DFT results

formula & space group & system & functional & remark & result & experiment \\
\hline
In2Al5As4Bi3 & R3m, #160 & - & PET-MAD-S 1.6 (machine-learned potential) & - & energy of formation -0.26 eV per atom & - \\
Li3PTeSe3 & Cm, #8 & - & DFT (r2SCAN) & - & hole mass (harmonic mean over directions) 1.103 m_e & - \\
Ba3STe2 & I4/mmm, #139 & - & DD-r²SCANH & - & calculated smallest direct gap 2.939 eV & - \\
MgSn2ZnSe4 & P-42m & - & hybrid DFT (HSE06) & - & mean electron mass 0.29 electron masses & - \\
Al2TiSr3O9 & P-3m1, #164 & (0001) plane strained biaxially by +0.5% & MACE-MPA-0 (machine-learned potential) & - & lowest optical phonon at the zone centre (negative if imaginary) 107.0 cm⁻¹ & - \\
Sc3MgO & Pm-3m, #221 & - & HSE12 & - & bulk modulus 93 GPa & - \\
ZrNbGa & I4/mmm & - & AM05 & - & density of states within about 0.4 eV of the Fermi level 0.782 states/eV per atom & - \\
Y2SiTe & P4/mmm, #123 & - & hybrid DFT (HSE06) & - & elastic constant C13 19.41 GPa; elastic constant C33 177.2 GPa; elastic constant C44 28.39 GPa; Poisson's ratio (Hill average) 0.265; longitudinal speed of sound in a polycrystal 4.830 km/s; transverse speed of sound in a polycrystal 2.730 km/s & - \\
PtSnS2Te2 & P3m1, #156 & (0001) plane strained biaxially by +2% & rVV10 & without LO-TO splitting & top optical phonon 239 cm⁻¹ & - \\
NbBiO4 & I4_1/a, #88 & - & DFT (r2SCAN) & without LO-TO splitting & top optical phonon 785 cm⁻¹ & NbBiO4 (Pnna): highest zone-centre phonon = 894 cm⁻¹ (powder, Raman scattering at room temperature) \\
CaCl2 & P4_2/mnm, #136 & - & DFT (PBEsol) & - & volume 27.8 Å³ per atom & CaCl2 (Pnnm): volume = 28.09 Å³/atom (diffraction) \\
Mo2VNb5 & C2, #5 & - & hybrid DFT (HSE06) & - & volume 16.6 Å³ per atom & - \\
Al6InP6As & R3m, #160 & lattice parameters set to GaAl6P6As values & hybrid DFT (HSE06) & - & lowest optical phonon at the zone centre (negative if imaginary) 43.14 cm⁻¹ & - \\
Ni3Sr2 & P-3m1, #164 & - & PET-OMat-S (machine-learned potential) & - & elastic constant C44 6.63 GPa; Poisson's ratio (Hill average) 0.316 & - \\
In2Ga3AsP4 & R3m & - & PET-OMat-S+D3(BJ) (machine-learned potential) & - & volume 22.8 Å³ per atom & - \\
Co2AlSi2 & P-3m1 & - & DFT (PBEsol) & - & bulk modulus 193 GPa & - \\
NaCaLaF6 & P3 & -3% biaxial strain in the (0001) plane & DFT (r2SCAN) & - & volume 12.8 Å³ per atom & - \\
CdMg2O3 & Immm, #71 & - & DFT-LDA & - & volume 10.5 Å³ per atom & - \\
W3Ti & Immm, #71 & - & SevenNet-0 (machine-learned potential) & - & volume 16.0 Å³ per atom & - \\
ZrNb3C3 & R3m & at 1.5 GPa & HSE03 & doubtful: the average over energy may be far from the value at the Fermi level itself, and can even change the other way & density of states within about 0.2 eV of the Fermi level 0.599 states/eV per atom & - \\
KGaSi & P-6m2 & - & DFT (PBEsol) & - & shear modulus (Hill average) 25.45 GPa; Young's modulus (Hill average) 61.58 GPa; elastic constant C11 117.3 GPa; elastic constant C12 30.91 GPa; elastic constant C13 4.23 GPa & - \\
KHF & C2/m & - & SCAN+rVV10 & - & energy of formation -1.94 eV per atom & - \\
Zr3RhAl3Sn2 & P-62m & - & r²SCAN+D3(BJ) & - & energy of formation -0.63 eV per atom & - \\
Pt2Sn3S8Se2 & P3m1, #156 & ε_[11-20] = -1.5%, uniaxial & rVV10 & without LO-TO splitting & top optical phonon 334 cm⁻¹ & - \\
Ge3S3SeTe2 & P31m, #157 & lattice parameters set to Hf3S3SeTe2 values & r²SCAN+D3(BJ)-ATM & - & density of states within about 0.2 eV of the Fermi level 0.461 states/eV per atom & - \\
YAgS2 & P-3m1 & - & DFT (r2SCAN) & - & density 5.021 g/cm³; mean distance to the nearest neighbour 2.765 Å; lattice constant a 3.913 Å; lattice constant c 6.506 Å; mean distance from the S site to its 6 nearest neighbours 2.784 Å & - \\
SnGaPd & F-43m, #216 & - & HSE03 & - & bulk modulus 90 GPa & - \\
GeSi10C & P3m1, #156 & (0001) plane strained biaxially by -3% & SOGGA & without LO-TO splitting & top optical phonon 714 cm⁻¹ & - \\
CdAgY4 & P4/mmm, #123 & - & MACE-MPA-0 (machine-learned potential) & - & volume 28.3 Å³ per atom & - \\
Sc2AlSi2 & P4/mbm & - & DFT-LDA & doubtful & density of states within about 0.2 eV of the Fermi level 0.329 states/eV per atom & - \\
ordered Sn0.4Ge0.2Si0.4 & R-3m, #166 & - & DFT (r2SCAN) & without LO-TO splitting & top optical phonon 402 cm⁻¹ & - \\
Zn2Ag2Eu & I4/mmm, #139 & - & DFT (r2SCAN) & - & energy of formation -0.23 eV per atom & - \\